Computed values

r2SCAN meta-GGA gives Pd6Cu2Ga [No. 69] a B0 of 174 GPa. r2SCAN meta-GGA gives PrB6 [Pm-3m] a plasma energy of 5.76 eV, an RMS Fermi velocity of 11.2 ×10⁵ m/s and a λ × ρ0 of 17.2 ×10⁻¹⁶ Ω m². r2SCAN+rVV10 predicts that BaFe2Se3 [No. 6] has a net magnetization of 0.00 μB/atom. r2SCAN meta-GGA gives PuMnRuSi2 [No. 119] a magnitude of the Pu spin magnetic moment with spin-orbit coupling of 4.56 μB and a magnitude of the Mn spin magnetic moment with spin-orbit coupling of 3.13 μB. r2SCAN meta-GGA predicts that zinc pyrovanadate [No. 2] has a calculated band gap of 2.43 eV. r2SCAN meta-GGA predicts that Co5Zn2SiB2 [No. 127] has a boron 2p occupation number per atom of 2.8 and a band center ε_2p − EF of occupied B states of -4.97 eV. r2SCAN+rVV10 gives Pr(NO3)(OH)2 [No. 4] an EFG tensor eigenvalue Vzz for N of 0.68 ×10²¹ V/m², a nitrogen electric field gradient (EFG) asymmetry parameter of 0.99, an absolute value of the nuclear quadrupole coupling constant of nitrogen of 0.337 MHz and a maximum nitrogen nuclear quadrupole resonance (NQR) frequency of 0.337 MHz. r2SCAN+rVV10 gives ReTe2 [P-1] an electron effective mass m* (in-plane) of 0.87 m₀, an electron DOS effective mass of 1.7 m₀, a conduction band effective density of states Nc at 300 K of 5.6e+19 per cm³, a gap to the next-higher conduction band of 0.26 eV, a hole effective mass mp* of 0.78 m₀ and a hole effective mass parallel to the layers of 1.1 m₀. r2SCAN meta-GGA gives Rh2O3(III)-type diindium trioxide a B0 of 177 GPa. In the lab, it shows a bulk modulus of 189 GPa (powder, synchrotron XRD in a diamond anvil cell). r2SCAN+rVV10 shifted to the HSE06 gap gives C4H4O2 [P-1] a n∞ of 1.70, a high-frequency dielectric constant of 2.88, an index of refraction at 589 nm of 1.73, a birefringence Δn at long wavelengths of 0.553, a birefringence at a wavelength of 589 nm of 0.607 and an Abbe's number of 29. r2SCAN+rVV10 predicts that Rb3Y2NpTe6 [No. 12] has a rubidium 4p occupation number per atom of 6.0, a centre of gravity of the occupied Rb 4p states with respect to the top of the valence band of -11.66 eV, an yttrium 4d occupation number per atom of 1.8, a neptunium 6d occupation number per atom of 1.9, a neptunium 5f occupation number per atom of 4.2 and a centre of gravity of the occupied Np 5f states with respect to the top of the valence band of -0.55 eV. r2SCAN meta-GGA gives La2PdAl [No. 160] an interband ε2 at 3 eV of 11 and an interband ε2 at 5 eV of 7.2.